First-principles data

* C15 HfV2: rev-vdW-DF2 sound velocity, longitudinal 4.00 km s⁻¹, shear wave velocity 0.557 km s⁻¹, Debye temperature 75.0 K; vs expt.: Debye temperature 187 K (Laves phase, calorimetric)
* cubic strontium fluoride: optB86b-vdW (remark: without LO-TO splitting) highest-frequency Γ mode without LO–TO splitting 286 cm-1; vs expt.: highest zone-centre phonon 383 cm⁻¹ (fluorite, 300 K)
* scheelite-type strontium tungstate: r²SCAN, harmonic (remark: without LO-TO splitting) highest-frequency Γ mode without LO–TO splitting 933 cm-1; vs expt.: highest zone-centre phonon 921 cm⁻¹ (room-temperature Raman scattering)
* CsGdHgSe3 (Cmcm): HSE formation energy from the elements -1.4 eV per atom
* calcium stannate (Pnma), geometry: r2SCAN: AFQMC (remark: in a supercell of 20 atoms, carried to the infinite crystal by the RPA) atomic volume 12 Å³/atom; vs expt.: volume 12.42 Å³/atom (diffraction)
* nickel tantalate (P42/mnm): PBE+U (remark: in its own antiferromagnetic order) net magnetic moment μ 0.0 μ_B/atom
* Li2ZnGe (F-43m), geometry: r2SCAN: LAK computed minimum direct band gap 1.18 eV
* CrCl2 (Pnnm): HSE06+D3 (remark: D3 may have made this false; in its own antiferromagnetic order) net magnetic moment μ 0.0 μ_B/atom